Task: estimate the r2SCANh result for PbGeSi4N8 (I-4) (+3% shear strain between [100] and [001]).
Answer: theoretical minimum vertical band gap 3.318 eV

Task: estimate the DD-r2SCANH result for GeH$_3$Cl (Cmc2$_1$, #36) (at 1 GPa).
Answer: theoretical minimum vertical band gap 7.782 eV

Task: estimate the HSE result for YZn$_2$SbO$_6$ (R3, #146).
Answer: theoretical minimum vertical band gap 4.169 eV

Task: estimate the HSE result for 4H-ZnS (P63mc) (-1% uniaxial strain along [1-100]).
Answer: theoretical minimum vertical band gap 3.278 eV
Experiment gives unstrained ZnS (4H, P63mc) a band gap of 3.85 eV.

Task: estimate the HSE06+D3(BJ) result for Hf$_2$Zr$_2$Se$_7$Te (Cm, #8) (+2% uniaxial strain along [001]).
Answer: theoretical minimum vertical band gap 0.375 eV

Q: What does optB88-vdW give for KNaTa$_2$O$_6$ (Amm2, #38)?
A: The theoretical minimum vertical band gap is 2.305 eV.

Task: estimate the HSE result for AuHg2AlSe4 (I-42m).
Answer: theoretical minimum vertical band gap 0.365 eV

Q: What does LDA (VWN) give for GeAs$_4$STe$_6$ (P$\bar{3}$m1, #164) (+1.5% biaxial strain in the (0001) plane)?
A: The theoretical minimum vertical band gap is 0.356 eV.

Task: estimate the HSE result for ZnSb$_2$O$_6$ (C2/m, #12) (at 5 GPa).
Answer: theoretical minimum vertical band gap 2.818 eV
Measurements on ZnSb2O6 (P42/mnm) at ambient pressure find a band gap of 3.31 eV (single crystal, 295 K, UV-vis absorption edge).

Q: What does Hartree-Fock give for Pb2MgCdSn2Se6 (C2)?
A: The theoretical minimum vertical band gap is 5.307 eV.

Task: estimate the revM06 result for SrMg$_2$As$_2$O$_8$ (R$\bar{3}$, #148).
Answer: theoretical minimum vertical band gap 7.723 eV

Task: estimate the HSE06+D3(BJ) result for In$_4$AlP$_2$As$_3$ (R3m, #160).
Answer: theoretical minimum vertical band gap 0.909 eV

Q: What does DD-r2SCANH give for MgSbTe$_2$I (C2/m, #12)?
A: The theoretical minimum vertical band gap is 1.942 eV.

Task: estimate the HSE result for zircon-type LuVO4 (I41/amd) (+1.5% biaxial strain in the (001) plane).
Answer: theoretical minimum vertical band gap 4.588 eV, ΔE vs. the undeformed cell 4.280 meV/atom and half-trace of the in-plane stress tensor (compression negative) 3.571 GPa
When unstrained LuVO4 (I41/amd) is measured, the band gap is 3.8 eV (single crystal).

Task: estimate the DD-RSH-CAM result for C$_5$H$_5$Br$_2$N (Pca2$_1$, #29) (at 4.5 GPa).
Answer: theoretical minimum vertical band gap 4.370 eV

Q: What does HSE06+D3(BJ) give for ZnSe (P6$_3$/mmc, #194) (remark: doubtful)?
A: The theoretical minimum vertical band gap is 1.875 eV.
As measured, ZnSe (zincblende, F-43m) has a band gap of 2.7 eV (298 K).

Task: estimate the HSE result for LiNbFeSn (F$\bar{4}$3m, #216) (+1% biaxial strain in the (001) plane).
Answer: theoretical minimum vertical band gap 1.756 eV, ΔE vs. the undeformed cell 2.390 meV/atom and half-trace of the in-plane stress tensor (compression negative) 2.981 GPa

Task: estimate the r2SCAN50 result for AgCuMgSiS$_4$ (I$\bar{4}$, #82).
Answer: theoretical minimum vertical band gap 5.498 eV

Q: What does HSE06+D3 give for C$_7$H$_9$N (C2/c, #15) (at 6 GPa)?
A: The theoretical minimum vertical band gap is 4.601 eV.

Q: What does r²SCAN give for Mg$_4$Zn$_4$S$_7$Se (P3m1, #156)?
A: The theoretical minimum vertical band gap is 2.623 eV.

Q: What does DD-RSH-CAM give for Na2H16SO12 (P-1) (+0.75% biaxial strain in the (001) plane)?
A: The theoretical minimum vertical band gap is 10.68 eV.

Task: estimate the LC-ωPBE result for MgCdHg$_2$Se$_4$ (P$\bar{1}$, #2) (+2.4% biaxial strain in the (010) plane, other dimensions held).
Answer: theoretical minimum vertical band gap 6.691 eV

Q: What does GW (G₀W₀@HSE06) give for Rb$_5$AuO$_2$Se (P4/mmm, #123)?
A: The theoretical minimum vertical band gap is 2.898 eV.

Q: What does HSE give for PtSi$_2$O$_4$ (P2$_1$/c, #14) (-1% uniaxial strain along [100])?
A: The theoretical minimum vertical band gap is 2.227 eV.

Task: estimate the HSE result for Mg3Pb4S3Se4 (R3m) (+1.12% shear strain between [11-20] and [0001]).
Answer: theoretical minimum vertical band gap 1.385 eV

Task: estimate the r²SCAN result for MgCdS2 (P4/mmm).
Answer: theoretical minimum vertical band gap 2.031 eV

Task: estimate the HSE result for Ge$_3$SnSeTe$_3$ (R3m, #160).
Answer: theoretical minimum vertical band gap 0.937 eV and harmonic mean of the directional hole effective masses 0.191 mₑ

Q: What does mTASK give for Sr3CoC3P2N (Pm)?
A: The theoretical minimum vertical band gap is 1.036 eV.

Q: What does LDA give for ordered MgSe$_{0.5}$S$_{0.5}$ (P$\bar{4}$m2, #115) (-2% uniaxial strain along [100])?
A: The theoretical minimum vertical band gap is 2.524 eV.

Q: What does HSE give for InGa$_3$SbAs$_3$ (P1, #1) (on the lattice of InAl3SbAs3)?
A: The theoretical minimum vertical band gap is 0.616 eV.

Task: estimate the GW (G₀W₀@r2SCAN) result for C$_{10}$H$_6$Cl$_2$N$_2$S$_2$ (P$\bar{1}$, #2) (at 3 GPa).
Answer: theoretical minimum vertical band gap 3.981 eV

Task: estimate the GW (G₀W₀@HSE06) result for CuNCO (P2$_1$/m, #11).
Answer: theoretical minimum vertical band gap 5.186 eV